Calculated properties

formula & symmetry & case & theory & remark & result & experimental value \\
\hline
Pb$_{2}$FeTaO$_{6}$ & P4/mmm & -3.6% biaxial strain parallel to (110) & r²SCAN+SOC & not the ground state & density of states within about 0.2 eV of the Fermi energy 0.088 states/eV per atom; highest spin moment of any atom 4.057 μB; maximum absolute site-resolved orbital moment m$_{orb}$ 0.024 μB & unstrained Pb2FeTaO6 (alloy, R3m): ordered moment 3.08 μB (for Fe, 10 K, neutron powder diffraction) \\
TiGa7 & Fm-3m & +0.5% biaxial strain in the (001) plane & PBEsol+SOC & - & density of states within about 0.2 eV of the Fermi energy 0.531 states/eV per atom; strain energy 0.305 meV/atom; average in-plane stress (tensile positive) 0.559 GPa & - \\